DFT results

We ran MACE-MPA-0 (machine-learned potential) on TaWCN (Pmm2) (remark: without LO-TO splitting) and found that its top optical phonon is 538 cm-1.
We ran PET-OMat-S (machine-learned potential) on Cr$_{3}$Ge$_{2}$ (P$\bar{6}$m2) (remark: without LO-TO splitting) and found that its top optical phonon is 327 cm-1.
When K$_{2}$HgO$_{2}$ (I4/mmm) (+0.5% [110] uniaxial strain) is calculated with DFT (PBEsol) (remark: without LO-TO splitting), the top optical phonon is 616 cm-1.
We ran PET-OMat-S (machine-learned potential) on InGaAlSb3 (Imm2) (remark: without LO-TO splitting) and found that its top optical phonon is 306 cm-1.
We ran CHGNet 0.3.0 (machine-learned potential) on BaVO$_{2}$S (P4/mmm) (remark: without LO-TO splitting) and found that its top optical phonon is 335 cm-1.
When hexagonal close-packed Li (-1% [11$\bar{2}$0] uniaxial strain) is calculated with PET-MAD-S 1.6 (machine-learned potential) (remark: without LO-TO splitting), the top optical phonon is 304 cm-1.
When La$_{2}$Ir$_{2}$Ga$_{3}$Sb$_{3}$ (Cm) is calculated with PET-MAD-S 1.6 (machine-learned potential) (remark: without LO-TO splitting), the top optical phonon is 235 cm-1.
We ran DFT (PBE) on Li$_{2}$PdCd (Fm$\bar{3}$m) (remark: without LO-TO splitting) and found that its top optical phonon is 387 cm-1.
We ran PET-OMat-S (machine-learned potential) on In$_{2}$GaSb$_{3}$ (Imm2) (remark: without LO-TO splitting) and found that its top optical phonon is 191 cm-1.
We ran PET-OMat-S (machine-learned potential) on ordered Zn$_{0.5}$Cd$_{0.5}$Te (P$\bar{4}$m2) ((001) plane strained biaxially by +1.2%) (remark: without LO-TO splitting) and found that its top optical phonon is 159 cm-1.
When Zn$_{3}$S$_{2}$Te (I$\bar{4}$m2) ((001) plane strained biaxially by -4.5%) is calculated with SevenNet-0 (machine-learned potential) (remark: without LO-TO splitting), the top optical phonon is 288 cm-1.
We ran DFT-LDA on PbZnS$_{2}$ (P$\bar{6}$m2) (remark: without LO-TO splitting) and found that its top optical phonon is 356 cm-1.
We ran PET-OMat-S (machine-learned potential) on PtNi$_{3}$GeSi$_{3}$ (Pm) (remark: without LO-TO splitting) and found that its top optical phonon is 407 cm-1.
When PtInAl (F-43m) (+3.6% biaxial strain in the (001) plane, other dimensions held) is calculated with DFT-LDA (remark: without LO-TO splitting), the top optical phonon is 210 cm-1.
When SrCaPt$_{3}$O$_{8}$ (R3m) is calculated with SevenNet-0 (machine-learned potential) (remark: without LO-TO splitting), the top optical phonon is 582 cm-1.
We ran DFT (PBEsol) on B2 AuCd (Pm$\bar{3}$m) ((001) plane strained biaxially by +2.4%) (remark: doubtful: the k-mesh, or the interpolation on it, may be too coarse; without LO-TO splitting) and found that its top optical phonon is 125 cm-1.
We ran PET-OMat-S (machine-learned potential) on YSc$_{4}$AlN$_{6}$ (P4mm) (remark: without LO-TO splitting) and found that its top optical phonon is 753 cm-1.
When 3C-SiC (F-43m) (+3% uniaxial strain along [110]) is calculated with DFT (PBEsol) (remark: without LO-TO splitting), the top optical phonon is 787 cm-1. When unstrained SiC (3C (zinc blende), F-43m) is measured, the highest zone-centre phonon is 797.5 cm⁻¹ (292 K, FTIR reflectance).
When In$_{2}$O (Pn$\bar{3}$m) is calculated with DFT (PBE) (remark: without LO-TO splitting), the top optical phonon is 259 cm-1.
When Mg$_{2}$Cd$_{2}$SeTe$_{3}$ (Amm2) is calculated with DFT (PBE) (remark: without LO-TO splitting), the top optical phonon is 261 cm-1.
We ran PET-OMat-S+D3(BJ) (machine-learned potential) on a 2D sheet of ZrSnSe$_{4}$ (biaxially strained in plane by +3%) (remark: without LO-TO splitting) and found that its top optical phonon is 239 cm-1.
We ran AM05 on BaS$_{2}$ (C2/c) (remark: without LO-TO splitting) and found that its top optical phonon is 462 cm-1. In the lab, BaS2 (C2/c) shows a highest zone-centre phonon of 474 cm⁻¹ (nanostructure, Raman).
When PbSnSSe (P4/mmm) is calculated with DFT-LDA (remark: without LO-TO splitting), the top optical phonon is 118 cm-1.
We ran DFT (PBEsol) on Ti$_{2}$CN (P4/mmm) (remark: without LO-TO splitting) and found that its top optical phonon is 614 cm-1.
We ran PET-MAD-S 1.6 (machine-learned potential) on KSc$_{2}$AgSe$_{4}$ (P2/m) (remark: without LO-TO splitting) and found that its top optical phonon is 298 cm-1.
We ran DFT (PBE) on SrScGeH (P$\bar{6}$m2) (remark: without LO-TO splitting) and found that its top optical phonon is 646 cm-1.
We ran Tersoff (force field) on zinc-blende GaN (F-43m) (+1.2% biaxial strain in the (110) plane) (remark: without LO-TO splitting) and found that its top optical phonon is 774 cm-1. Experiment gives unstrained GaN (F-43m) a highest zone-centre phonon of 552 cm⁻¹.
We ran MACE-MPA-0 (machine-learned potential) on TaMo2GeSi5 (Cm) (remark: without LO-TO splitting) and found that its top optical phonon is 381 cm-1.
When Sc3AlN4 (I4/mmm) (+1% biaxial strain in the (001) plane) is calculated with DFT (PBEsol) (remark: without LO-TO splitting), the top optical phonon is 613 cm-1.
When In$_{6}$Ga$_{2}$Te$_{7}$S (Amm2) is calculated with PET-OMat-S (machine-learned potential) (remark: without LO-TO splitting), the top optical phonon is 277 cm-1.
We ran PBE+D3 on w-InN (4.5 GPa) (remark: without LO-TO splitting) and found that its top optical phonon is 568 cm-1. In the lab, InN (F-43m) shows a highest zone-centre phonon of 457 cm⁻¹ (film, Raman scattering).
When Ba$_{2}$BiTaS$_{6}$ (Fm$\bar{3}$m) is calculated with DFT (PBEsol) (remark: without LO-TO splitting), the top optical phonon is 446 cm-1.